{"formula": "LaCoZn", "sg": "P-6m2", "case": "on the lattice of LaIrZn", "xc": "PBEsol", "theoretical band gap [eV]": 0.0}
{"formula": "RbY2TlSe4", "sg": "P-6m2", "xc": "HSE06", "theoretical band gap [eV]": 2.5}
{"formula": "chalcopyrite CdSnP2", "sg": "I-42d", "case": "+1.5% shear strain between [110] and [001]", "xc": "PBEsol", "theoretical band gap [eV]": 0.3, "experiment": "unstrained CdSnP2 (chalcopyrite, I-42d): band gap 1.17 eV (298 K, direct)"}
{"formula": "CaFeOS", "sg": "P21", "xc": "HISS", "theoretical band gap [eV]": 4.1, "experiment": "CaFeOS (polar hexagonal layered, CaZnOS type, P63mc): band gap 1.43 eV (powder, diffuse reflectance UV-visible spectroscopy)"}
{"formula": "intermetallic Al2Ru", "sg": "P4/mmm", "xc": "LDA", "theoretical band gap [eV]": 0.0, "experiment": "Al2Ru (Fddd): band gap 0.3 eV (polycrystal, 95% dense, Arrhenius fit of resistivity above 500 K)"}
{"formula": "C2SbO3", "sg": "C2/m", "xc": "GW (G0W0@HSE06)", "theoretical band gap [eV]": 4.6}
{"formula": "intermetallic Fe2NiPd", "sg": "C2/m", "xc": "HSE06", "theoretical band gap [eV]": 0.0}
{"formula": "ordered Sr0.5Ca1.5GeO4", "sg": "Pm", "case": "at the lattice parameters of SrCa3Sn2O8", "xc": "MS0", "theoretical band gap [eV]": 2.7}